formula, method, result, experimental value
corundum-type V2O3, r2SCAN0, volume per atom 10 Å³ per atom, volume = 9.88 Å³/atom (diffraction)
rocksalt EuS, PBEsol, magnetic moment 3.5 μB/atom, saturation moment per atom = 3.4 μB (extrapolated to 0 K)